DFT results

- spinel magnesium gallate in No. 227, +4.5% (001) biaxial strain: DFT-LDA calculated energy band gap 3.12 eV
- ZrP2S6 in Fdd2: DFT (PBEsol) calculated energy band gap 2.02 eV
- BaPbPI in Pmm2: GLLB-SC calculated energy band gap 0.93 eV
- trigonal BaCa₂Bi₂ in No. 164: HSE06@PBE calculated energy band gap 1.58 eV
- wurtz-stannite Li₂CdSnS₄, -1.5% (010) biaxial strain: DFT (r2SCAN) calculated energy band gap 2.54 eV [measured: unstrained Li2CdSnS4 (Pmn21): band gap = 3.26 eV (powder, diffuse reflectance)]
- tetragonal ordered Hf₀.₆Zr₀.₄O₂ in No. 139, -1.5% (001) biaxial strain: SCAN calculated energy band gap 3.82 eV
- tetragonal TaSi in No. 109: WC calculated energy band gap 0.00 eV
- beta-silicon nitride in No. 176: mBJ calculated energy band gap 5.79 eV [measured: Si3N4 (amorphous): band gap = 5.0 eV (stoichiometric)]
- RuMoN2 in R-3m, at 2 GPa: DFT (PBEsol) calculated energy band gap 0.00 eV
- Pb2STe in R3m: HSEsol calculated energy band gap 1.01 eV
- TaMo3N4 in P2/m: DFT (PBEsol) calculated energy band gap 0.00 eV
- tetragonal Li₂TiWO₆ in No. 123: HSE03 calculated energy band gap 1.14 eV